Computed values

CuSnTi2 (space group P4/mmm) by HSE12s → bulk modulus 119 GPa
3R-WS2 (space group R3m), +3% shear strain between [1-100] and [11-20] by rev-vdW-DF2 (remark: doubtful: two programs disagree under rev-vdW-DF2) → lattice thermal conductivity along the c axis at 300 K 3.136 W/(m K) [measured: unstrained WS2 (P63/mmc): thermal conductivity = 2.9 W/(m K) (along c, 295 K, frequency-domain thermoreflectance)]
Mn3SnGe2 (space group P6/mmm) by SevenNet-l3i5 (machine-learned potential) → lowest optical phonon at the zone centre (negative if imaginary) 28.96 cm⁻¹
TeSe2 (space group R-3m), +1% biaxial strain in the (0001) plane by TM (remark: doubtful: the gap is so narrow that the bands may be crossed or inverted) → calculated band gap 0.1 eV
Al3AsIn2P4 (space group R3m) by PET-OMat-S (machine-learned potential) → shear modulus (Hill average) 37.17 GPa, Young's modulus (Hill average) 94.32 GPa, elastic constant C11 122.0 GPa, elastic constant C12 41.81 GPa, elastic constant C13 36.46 GPa, elastic constant C33 139.0 GPa
CaF6Ge (space group R-3), in the SrGeF6 lattice by optPBE-vdW (remark: doubtful: it relaxed to a cell whose proportions differ from the given one's by over 8%) → calculated smallest direct gap 5.961 eV
chalcopyrite magnesium silicon diphosphide, applied [100]–[001] shear of +2.25% by AM05 → calculated band gap 1.2 eV [measured: unstrained MgSiP2 (chalcopyrite, I-42d): band gap = 2.03 eV (298 K, pseudodirect, E perpendicular to c, photoconductivity)]
BiCa2Cl (space group R-3m) by r²SCAN → hole mass (harmonic mean over directions) 0.406 m_e
Ca6O2Se3 (space group C2/m), under biaxial strain of -0.5% in the (001) plane by evGW@r2SCAN → calculated band gap 1.6 eV
chalcopyrite-type zinc silicon diphosphide, [110] axis strained uniaxially by -3% by vdW-DF2 → energy relative to the unstrained cell 7.749 meV/atom, uniaxial stress, positive in tension -4.073 GPa
ordered Zr0.5Ti0.5Zn2 (space group Pmmm) by PBEsol → volume 16 Å³ per atom
Cs2CaMgAs2 (space group P-4m2) by WC → calculated smallest direct gap 1.253 eV
Ba3Nb2O9Sr (space group P-3m1), under uniaxial strain of +3% in the [11-20] direction, other dimensions fixed by PBEsol (remark: without LO-TO splitting) → top optical phonon 803 cm⁻¹
tetragonal yttrium oxide fluoride, applied [110]–[001] shear of +3% by HSE06+BSE → binding energy of the lowest direct exciton 0.999 eV, energy of the lowest bright exciton 6.124 eV, refractive index at 589 nm with excitons 1.894 [measured: unstrained YOF (tetragonal, P4/nmm): refractive index = 1.728 (at 589 nm, middle principal value)]
AsCaNi2Si (space group I4mm) by HSE06 → energy of formation -0.7 eV per atom
Bi4Mg3ZnZr4 (space group I4mm) by LDA (remark: doubtful: it includes the strain energy of another functional's geometry) → energy of mixing from MgZrBi and ZnZrBi in the P4/nmm structure 10.15 meV/atom
NbNiTi2 (space group Cmmm) by PBEsol (remark: doubtful: it relaxed to a cell whose proportions differ from the given one's by over 8%) → volume 15 Å³ per atom
AsMnOSc (space group P4/nmm), under biaxial strain of +1% in the (001) plane by HSE06 → net moment 1.2 μB per atom
GaNiPdTi (space group F-43m), in the TiPdNiAl lattice by HSE06 → density of states within about 0.2 eV of the Fermi level 0.530 states/eV per atom, spin polarisation near the Fermi level 10.36 %, largest spin moment on one atom 0.245 μB
diphosphorus trisulfide (P2S3) (space group Pnma) by rVV10 → volume 21 Å³ per atom
ordered Ba0.75Ca0.25Si2 (space group R32) by HSE06 → energy of formation -0.4 eV per atom
Al5C3N (space group P6_3mc), [11-20] axis strained uniaxially by -1% by LDA → volume 11 Å³ per atom [measured: unstrained Al5C3N (P63mc): volume = 11.22 Å³/atom (diffraction)]
Ag3KSe4Sn (space group P-43m) by GAM (remark: doubtful) → static permittivity 10
Zn2Sn2S3Se (space group Cm) by r²SCAN (remark: doubtful: it relaxed to a cell whose proportions differ from the given one's by over 8%) → hole mass (harmonic mean over directions) 0.853 m_e, shear modulus (Hill average) 9.48 GPa, Young's modulus (Hill average) 23.56 GPa, Poisson's ratio (Hill average) 0.242, longitudinal speed of sound in a polycrystal 2.596 km/s